SnGeSi₄(010) slab in Imm2, orthorhombic, 8.0 Å film, hydrogen-capped | GGA-PBEsol | E_surf with the bulk solid and H₂ molecules as reference states 0.213 J m⁻²
NiFe in C2/m, monoclinic | EAM (force field) | volume 11.2 Å³ per atom; vs expt.: NiFe (P4/mmm): volume = 11.49 Å³/atom (diffraction)